How well do first-principles methods describe HfOsP (P-62m)?

### Lattice constant c
| source | value | notes |
|---|---|---|
| r²SCAN | 3.837 Å | calculated |
| expt. | 3.792 Å | powder X-ray diffraction |

### Lattice constant a
| source | value | notes |
|---|---|---|
| r²SCAN | 6.381 Å | calculated |
| expt. | 6.417 Å | powder X-ray diffraction |

### Band gap
| source | value | notes |
|---|---|---|
| BLYP | 0.00 eV | calculated |
| HSEsol | 0.00 eV | calculated |
| TM | 0.00 eV | calculated |
| HSE06 | 0.00 eV | calculated |
| r²SCAN | 0.00 eV | calculated |
| PBEsol | 0.00 eV | calculated |
| expt. | 0 eV | Fe2P type, a metal, no gap |